First-principles data

According to PBEsol, Cd2SeTe (R3m) (remark: doubtful: the gap is so narrow that the bands may be crossed or inverted) has a calculated electronic band gap of 0.12 eV.

At the HSE06 level, LaAuGa6 (P4/mmm) (-2% biaxial strain in the (100) plane) shows a calculated electronic band gap of 0.00 eV.

According to LDA, chalcopyrite AgAlSe2 (I-42d) has a calculated electronic band gap of 0.98 eV. In experiments on it, the band gap is 2.55 eV.

At the rev-vdW-DF2 level, LaTiC (Pmmn) shows a calculated electronic band gap of 0.00 eV.

According to HSE06, K₂MgH₃F (Immm, no. 71) (-1% biaxial strain in the (001) plane) has a calculated electronic band gap of 4.69 eV.

At the HSE06 level, Pb₅SSe₃Te (I4mm, no. 107) (-1.5% uniaxial strain along [001]) shows a calculated electronic band gap of 0.72 eV.

According to HSEsol, Ga₆P₃Sb₂As (Cm, no. 8) has a calculated electronic band gap of 1.00 eV.

According to PBEsol, Ba₂AlVO₆ (Fm-3m, no. 225) has a calculated electronic band gap of 1.38 eV.

According to HSE06, Cu₂SiTe₂S (Cm, no. 8) has a calculated electronic band gap of 0.00 eV.

According to B1WC, Na2PdO3 (C2/m) has a calculated electronic band gap of 2.57 eV.

According to HSE06, δ-TaNO (-1.5% biaxial strain in the (001) plane) has a calculated electronic band gap of 2.81 eV. Measurements on unstrained TaNO (P21/c) find a band gap of 2.5 eV (approximate value).

According to PBEsol, ZrSi2C3 (Imm2) (on the lattice of TiSi2C3) has a calculated electronic band gap of 0.22 eV.

At the HSE06 level, B2AsSb (R3m) (+3% uniaxial strain along [1-100]) shows a calculated electronic band gap of 1.10 eV.

At the LDA level, ZrTaAl (Imma, no. 74) shows a calculated electronic band gap of 0.00 eV.

At the HISS level, ZrSnS₂Se₂ (C2/m, no. 12) shows a calculated electronic band gap of 1.06 eV.

At the DD-r2SCANH level, KTlPb₂Br₆ (R3, no. 146) shows a calculated electronic band gap of 4.10 eV.

At the HSE06 level, MoO2I2 (C2/c) (at 4 GPa) shows a calculated electronic band gap of 0.00 eV.

At the DD-r2SCANH level, Rb2MgI3Cl (Immm) shows a calculated electronic band gap of 5.81 eV.

According to GW (G0W0@PBE), HgBe₃S₂Se₂ (Pmm2, no. 25) (+0.8% biaxial strain in the (001) plane) has a calculated electronic band gap of 2.48 eV.

At the HISS level, ordered SrMg₀.₅Zn₀.₅ (P4/mmm, no. 123) (+1.12% shear strain between [100] and [001]) shows a calculated electronic band gap of 0.00 eV.

According to mBEEF, Al₂Ga₂N₂AsSb (Pmm2, no. 25) has a calculated electronic band gap of 0.00 eV.

According to HSE06, ScLu₂AlO₆ (C2/m, no. 12) (on the lattice of ScIn2AlO6) has a calculated electronic band gap of 5.67 eV.

At the rVV10 level, SNF (P-42₁c, no. 114) (at 1 GPa) shows a calculated electronic band gap of 3.08 eV.

According to r2SCAN+D4, Sr₃AlPO₃ (P6₃/mmc, no. 194) has a calculated electronic band gap of 1.29 eV.